tetragonal PrFe₂GaBi (space group No. 107)
functional: LDA
D_calc: 9.538 g/cc
average nearest-neighbour interatomic distance: 2.520 angstrom
lattice parameter along the a axis: 4.127 angstrom
c: 10.86 angstrom
average nearest-neighbor distance at the 4-coordinate Bi site: 2.543 angstrom

orthorhombic Pb₄C₃Ge (space group No. 38)
functional: r²SCAN
D_calc: 8.872 g/cc
average nearest-neighbour interatomic distance: 2.367 angstrom
lattice parameter along the a axis: 3.877 angstrom
lattice parameter b: 7.981 angstrom
c: 11.34 angstrom
mean distance between the Pb site and its first-shell neighbors: 2.372 angstrom

cubic BAs (space group F-43m), -0.8% biaxial strain in the (001) plane
functional: GGA-PBE
D_calc: 5.149 g/cc
average nearest-neighbour interatomic distance: 2.079 angstrom
shortest B–X distance (X in the first shell): 2.079 angstrom
distance from boron to the furthest atom in its first coordination sphere: 2.079 angstrom
strain perpendicular to the (001) plane: 0.387 %
measured: unstrained BAs (zincblende, F-43m): density = 5.22 g/cm³ (300 K)

rhombohedral zirconium monocarbide (ZrC) (space group No. 160)
functional: GGA-PBE
D_calc: 5.246 g/cc
average nearest-neighbour interatomic distance: 2.189 angstrom
lattice parameter along the a axis: 3.672 angstrom
c: 41.97 angstrom
average nearest-neighbor distance at the 4-coordinate Zr site: 2.202 angstrom
measured: ZrC (cubic, Fm-3m): density = 6.56 g/cm³ (theoretical density)

cubic Na₄MoWO₈ (space group No. 216), under uniaxial strain of +1.2% in the [110] direction
functional: r²SCAN
D_calc: 4.424 g/cc
average nearest-neighbour interatomic distance: 1.951 angstrom
shortest Mo–X distance (X in the first shell): 1.777 angstrom
distance from molybdenum to the furthest atom in its first coordination sphere: 1.778 angstrom
average transverse strain: -0.309 %

orthorhombic Ge₂SSe (space group No. 59)
functional: GGA-PBE
D_calc: 4.718 g/cc
average nearest-neighbour interatomic distance: 2.569 angstrom
lattice parameter along the a axis: 3.859 angstrom
lattice parameter b: 5.630 angstrom
c: 8.303 angstrom
average nearest-neighbor distance at the 6-coordinate Ge site: 2.837 angstrom

tetragonal LuBiAl₂O₆ (space group No. 123)
functional: r²SCAN
D_calc: 8.695 g/cc
average nearest-neighbour interatomic distance: 2.004 angstrom
lattice parameter along the a axis: 5.247 angstrom
c: 3.704 angstrom
average nearest-neighbor distance at the 12-coordinate Lu site: 2.601 angstrom

Rb2KInF6 (space group Fm-3m), +2.4% biaxial strain in the (001) plane
functional: r²SCAN
D_calc: 3.683 g/cc
average nearest-neighbour interatomic distance: 2.358 angstrom
shortest In–X distance (X in the first shell): 2.066 angstrom
distance from indium to the furthest atom in its first coordination sphere: 2.097 angstrom
strain perpendicular to the (001) plane: -0.695 %

Sc3AlN4 (space group P4/mmm)
functional: GGA-PBE
D_calc: 4.167 g/cc
average nearest-neighbour interatomic distance: 2.132 angstrom
lattice parameter along the a axis: 3.142 angstrom
c: 8.794 angstrom
average nearest-neighbor distance at the 6-coordinate Al site: 2.176 angstrom

La2Mg17 (space group R-3m)
functional: r²SCAN
D_calc: 2.440 g/cc
average nearest-neighbour interatomic distance: 3.045 angstrom
lattice parameter along the a axis: 10.33 angstrom
c: 15.26 angstrom
mean distance between the Mg site and its first-shell neighbors: 3.177 angstrom

full-Heusler CrCo₂Al
functional: GGA-PBEsol
D_calc: 7.303 g/cc
average nearest-neighbour interatomic distance: 2.440 angstrom
lattice parameter along the a axis: 5.636 angstrom
average nearest-neighbor distance at the 8-coordinate Co site: 2.440 angstrom
measured: a = 5.727 Å

tetragonal CaLi₂ (space group No. 139)
functional: GGA-PBEsol
D_calc: 1.095 g/cc
lattice parameter along the a axis: 3.795 angstrom